{"compound": "trigonal titanium tungsten nitride TiWN2", "space_group": "P3m1", "system": "neutral W vacancy defect (site 2 of 2), 32-atom cell, chemical potentials of the pure elements", "method": "PBEsol", "energy of formation [eV]": 2.00}
{"compound": "SiGe", "space_group": "R3", "system": "neutral Ge-on-Si antisite (next to 2 Ge and 2 Si), 32-atom cell", "method": "LDA", "calculated gap between the highest occupied and lowest unoccupied levels [eV]": 0.000}
{"compound": "Ca2HgSn", "space_group": "Fm-3m", "system": "Cd substituting for Hg, 1 in 8", "method": "PBEsol", "substitutional energy [eV]": 0.50}
{"compound": "hexagonal barium rhodium silicide BaRh6Si4", "space_group": "P-6m2", "method": "r²SCAN", "formation enthalpy [eV atom⁻¹]": -0.83}
{"compound": "hexagonal U-Hg compound UHg2", "space_group": "P6/mmm", "system": "(11-20)-oriented surface, film 5.1 angstroms in thickness", "method": "PBEsol", "magnetic moment per atom [μB per atom]": 1.20}
{"compound": "tetragonal Sc-Rh-Pt compound ScRhPt2", "space_group": "P4/mmm", "system": "neutral Pt vacancy defect, supercell of 32 atoms", "method": "r²SCAN+SOC", "near-Fermi-level density of states (DOS, window half-width ≈ 0.4 eV) [states/eV per atom]": 0.774}
{"compound": "monoclinic W2MoGe3Si3", "space_group": "Cm", "system": "neutral Ge vacancy defect (next to 2 Ge, 2 Mo, 3 Si and 3 W), supercell of 27 atoms", "method": "r²SCAN", "near-Fermi-level density of states (DOS, window half-width ≈ 0.4 eV) [states/eV per atom]": 0.326}
{"compound": "triclinic Sc6As2P3S", "space_group": "P-1", "system": "Zr substituting for Sc (next to 1 As, 3 P and 2 S), sublattice concentration 1/18", "method": "r²SCAN", "substitutional energy [eV]": 0.70}
{"compound": "trigonal InSiTe3", "space_group": "P-31m", "system": "Bi substituting for In, sublattice concentration 1/6", "method": "rVV10", "calculated gap between the highest occupied and lowest unoccupied levels [eV]": 0.114}
{"compound": "trigonal lithium titanium nitride Li2TiN2", "space_group": "P-3m1", "method": "HSE12s", "calculated E_gap [eV]": 2.09}
{"compound": "tetragonal Ti-Rh-Sn compound TiRh2Sn", "space_group": "I4/mmm", "system": "(100)-oriented surface, film 4.1 angstroms in thickness", "method": "PBEsol", "work function Φ [eV]": 4.46}
{"compound": "hexagonal Mg-Y-Al compound MgYAl", "space_group": "P-62m", "system": "(10-10)-oriented surface, film 19.0 angstroms in thickness", "method": "PBEsol", "E_surf [J/m²]": 1.44}
{"compound": "Ge9C", "space_group": "Imm2", "method": "PBEsol", "calculated E_gap [eV]": 0.00}
{"compound": "orthorhombic Cr-Mo-Ru-Al compound CrMoRu6Al4", "space_group": "Amm2", "method": "MACE-MPA-0 (machine-learned potential)", "bulk elastic modulus [GPa]": 246}
{"compound": "triclinic Bi3Sb3S2Te7", "space_group": "P1", "system": "sheet, 1-layer-thick film", "method": "PET-OMat-S+D3(BJ) (machine-learned potential)", "remark": "doubtful", "energy of cleavage [J/m²]": 0.38}
{"compound": "monoclinic hafnium niobium platinum germanide Hf3NbPt4Ge4", "space_group": "Pm", "method": "MACE-MPA-0 (machine-learned potential)", "volume per atom [A^3/atom]": 16.8}
{"compound": "monoclinic vanadium tin platinum selenide VSnPtSe6", "space_group": "Cm", "method": "HSEsol", "maximum local spin moment [μB]": 1.810}
{"compound": "rhombohedral B2PSb", "space_group": "R3m", "system": "neutral interstitial F atom, 32-atom cell, chemical potentials of the pure elements", "method": "WC", "remark": "doubtful: it includes the strain energy of another functional's geometry", "energy of formation [eV]": -0.02}
{"compound": "trigonal TiMoSTe3", "space_group": "P3m1", "system": "Ta substituting for Ti, sublattice concentration 1/4", "method": "r²SCAN+rVV10", "substitutional energy [eV]": 1.05}
{"compound": "monoclinic CsNbP2O8", "space_group": "C2/m", "system": "neutral P self-interstitial, supercell of 36 atoms", "method": "r²SCAN", "net magnetic moment of the simulation cell (spin only) [μB]": 1, "maximum local spin moment [μB]": 0.516}
{"compound": "MgZn2", "space_group": "C2/c", "system": "(001) surface, 12.1 Å film", "method": "PBEsol", "E_surf [J/m²]": 0.58}
{"compound": "orthorhombic ZnIn2Se2S2", "space_group": "Cmm2", "method": "r²SCAN", "conduction-band effective mass [m_e]": 0.17}
{"compound": "trigonal ordered Mg0.375Zn0.625S0.875Se0.125", "space_group": "P3m1", "system": "Al substituting for Zn (site 5 of 5), sublattice concentration 1/15", "method": "HSE06", "remark": "doubtful: it includes the strain energy of another functional's geometry", "substitutional energy [eV]": 1.40}
{"compound": "monoclinic barium molybdenum oxide BaMoO4", "space_group": "P21/m", "method": "PET-MAD-S 1.6 (machine-learned potential)", "volume per atom [A^3/atom]": 17.2, "experiment": "BaMoO4 (I41/a): volume = 16.67 Å³/atom (298 K, diffraction)"}
{"compound": "orthorhombic HBiSe2O6", "space_group": "Cmc21", "system": "sheet, 3L", "method": "PBEsol+D3(BJ)", "calculated E_g^dir [eV]": 2.351}
{"compound": "tetragonal Mg-Ti-Ga compound MgTiGa2", "space_group": "P4/mmm", "system": "Sn substituting for Mg, sublattice concentration 1/8", "method": "HSE06", "near-Fermi-level density of states (DOS, window half-width ≈ 0.4 eV) [states/eV per atom]": 0.332}
{"compound": "BaMg5Ga2", "space_group": "Immm", "method": "PET-MAD-S 1.6 (machine-learned potential)", "bulk elastic modulus [GPa]": 37}
{"compound": "tetragonal Rh-Pt compound RhPt3", "space_group": "I4/mmm", "system": "(100)-oriented surface, film 5.8 angstroms in thickness", "method": "r²SCAN", "E_surf [J/m²]": 2.18}
{"compound": "monoclinic ordered Cd0.2Zn0.8Te", "space_group": "Cm", "system": "(010)-oriented surface, film 4.3 angstroms in thickness", "method": "SevenNet-l3i5 (machine-learned potential)", "E_surf [J/m²]": 0.15}
{"compound": "tetragonal titanium tantalum nitride Ti4TaN4", "space_group": "I4/m", "system": "(100)-oriented surface, film 6.6 angstroms in thickness", "method": "HSE06", "work function Φ [eV]": 2.80}
{"compound": "PtAgCu5Al", "space_group": "R3m", "method": "r²SCAN", "a-axis length [angstrom]": 4.175, "c [angstrom]": 20.74, "ρ [g/cm³]": 10.31, "average distance from each atom to its closest neighbor [angstrom]": 2.510, "shortest interatomic distance d_min [angstrom]": 2.464}
{"compound": "tetragonal Ti8N4O", "space_group": "P-4m2", "system": "neutral Ti vacancy defect (next to 3 N and 1 O), 26-atom cell, chemical potentials of the pure elements", "method": "r²SCAN", "energy of formation [eV]": 2.73}